Computed values

At the HISS level, an O vacancy in amorphous InGaZnO4 (cooled at 3 K/ps) (168-atom sample no. 8) (remark: a learned potential made the glass; not checked against measurements; corrected for the glass's own relaxation) shows a long-range diffusion barrier relative to the most stable site, q = +2 of 1.82 eV.
According to r²SCAN, lacunar spinel Ta₄GaSe₈ has a lattice constant a of 10.445 Å. As measured, it has a = 10.364 Å (single crystal, 90 K, single-crystal X-ray diffraction).
At the LC-ωPBE-D3(BJ)/SMD//B3LYP-D4 level, HF-assisted hydrolysis of the Si–O bond in the SiO₂ cluster model Si(OSiH₃)₂F-OSiH₃ in aqueous solution (microsolvated by 3 extra waters, 1 mol/L etchant, associative route) (remark: this method missed its lab check; the change with temperature is unreliable) shows a log10 of the per-bond transition state theory rate in s⁻¹ at 80 °C in 1 M etchant of 1.0.
At the harmonic transition-state theory on RPBE//rev-vdW-DF2 level, the reaction CH3C* → CH3* + C* on N-terminated ε-TaN(10-11) shows a log10 of the forward rate constant in s⁻¹ at 200 °C of -5.9, a log10 of the forward rate constant in s⁻¹ at 300 °C of -2.6, a log10 of the forward rate constant in s⁻¹ at 400 °C of -0.3 and a log10(k_rev/s⁻¹) at 300 °C, per site at unit coverages of 2.0.
According to RPBE//rev-vdW-DF2, the reaction Ru(CH2CHCH2)2(cod)* → Ru(CH2CHCH2)(cod)* + CH2CHCH2* on Ru(0001) (cod: 1,5-cyclooctadiene) (remark: this method puts whole depositions too far uphill) has a ΔEr (each adsorbed species calculated separately) of -1.31 eV.
According to r²SCAN+rVV10//rev-vdW-DF2, CO₂ adsorbed on the Al/Ir-terminated IrAl(110) surface (remark: the same calculation in rev-vdW-DF2 missed its lab check) has an energy of adsorption (negative = exothermic) of -0.68 eV and a ΔE_form with H₂O, CH₄ and H₂ gases as the energy reference of 1.65 eV.
At the HSE06 + Boltzmann transport with a constant relaxation time level, B32 GaLi (r2SCAN-relaxed structure) (remark: the same calculation in r2SCAN missed its lab check on Hall coefficients for a constant mean free path; may not be converged) shows an ordinary Hall coefficient for ωcτ ≪ 1 at 295 K (RH < 0 for electrons) of 124 ×10⁻¹⁰ m³/C.
At the HSE06 level, SnNi₂Y₂ (space group Immm, No. 71) (structure optimized with r2SCAN, axes chosen so that c > b > a) shows an average Fermi velocity of 5.32 ×10⁵ m/s.
At the rev-vdW-DF2 level, Br occupying a single Al vacancy 2.7 Å below the γ-TiAl(110) surface with Al termination (hkl relative to the axes of the 4-atom unit cell) (remark: this method missed its lab check on pure metals) shows a Br_Al defect formation energy with chemical potentials fixed by gas-phase HBr minus ½ H₂ for Br and the elemental solid for Al of 2.34 eV and an energy change on moving the impurity to this site from an equivalent site 5.5 Å below the surface of -0.01 eV.
According to scalar-relativistic r²SCAN, an isolated pair of neutral Al and Ca atoms (lowest electronic state found, spin-unrestricted) has a difference between the numbers of majority- and minority-spin electrons at 0.15 Å of 3, a difference between the numbers of majority- and minority-spin electrons at 0.2 Å of 1, a difference between the numbers of majority- and minority-spin electrons at 0.25 Å of 1, a difference between the numbers of majority- and minority-spin electrons at 0.3 Å of 1, a difference between the numbers of majority- and minority-spin electrons at 0.35 Å of 1 and a difference between the numbers of majority- and minority-spin electrons at 0.4 Å of 1.
At the r²SCAN-D4//ωB97X-D3(BJ) level, gaseous NbO⁺ (triplet, cation of: niobium monoxide) (remark: the singlet is spin-contaminated, so the true gap is probably about twice this) shows an electronic energy difference (singlet minus triplet) of 0.08 eV.
At the scalar-relativistic r²SCAN level, a neutral He atom interacting with a neutral Kr atom in vacuum (lowest-energy state found, separate α and β spatial orbitals) shows a difference between the numbers of majority- and minority-spin electrons at 1 Å of 0.00, a difference between the numbers of majority- and minority-spin electrons at 1.1 Å of 0.00, a difference between the numbers of majority- and minority-spin electrons at 1.2 Å of 0.00, a difference between the numbers of majority- and minority-spin electrons at 1.3 Å of 0.00, a difference between the numbers of majority- and minority-spin electrons at 1.4 Å of 0.00 and a difference between the numbers of majority- and minority-spin electrons at 1.5 Å of 0.00.
According to HSE06 on r²SCAN+rVV10 geometries, a 5-layer stack of WS2 in AbA BcB CbC BaB AbA stacking (site letters run upward through the stack, cations lowercase and anions uppercase) (remark: not checked against measurements) has a zone-center VBM energy with the top-side vacuum level set to zero of -5.562 eV, a proportion of the valence-band-edge state localised in layer 1 from the bottom of 3 %, a proportion of the valence-band-edge state localised in layer 2 from the bottom of 18 %, a proportion of the valence-band-edge state localised in layer 3 from the bottom of 35 %, a proportion of the valence-band-edge state localised in layer 4 from the bottom of 35 % and a proportion of the valence-band-edge state localised in layer 5 from the bottom of 9 %.
According to ωB97M-V//r²SCAN+rVV10, the reaction [C2F3O2]* + HfCp(NMe2)3 → NMe2* + [C2F3O2]Hf(C5H5)(NMe2)2* (HfCp(NMe2)3 = (cyclopentadienyl)tris(dimethylamido)hafnium) at a full inhibitor layer of CF3COOH (bound by CF3COOH + OH* → C2O2F3* + H2O; 4.2 per nm²) on non-crystalline HfO₂ with 6.7 surface OH groups per square nanometer (1.19 nm² supercell) (remark: not checked against measurements; one patch of a glass that a learned potential made) has an energy of the adsorbed products relative to the separated reactants of -0.39 eV.
According to scalar-relativistic MP2, a neutral Fe atom interacting with a neutral Rb atom in vacuum (lowest-energy state found, separate α and β spatial orbitals) (remark: unlike r2SCAN's) has a difference between the numbers of majority- and minority-spin electrons at 2 Å of 1.
According to PW6B95-D3(BJ)//ωB97X-D3(BJ), the reactant complex of the gas-phase ligand exchange WCl5 + Zn(C2H5)2 → W(C2H5)Cl4 + Zn(C2H5)Cl (doublet) (remark: not checked against measurements; strong spin-orbit coupling is left out) has a H − H(separated reactants) at 298 K of -27.4 kJ mol⁻¹.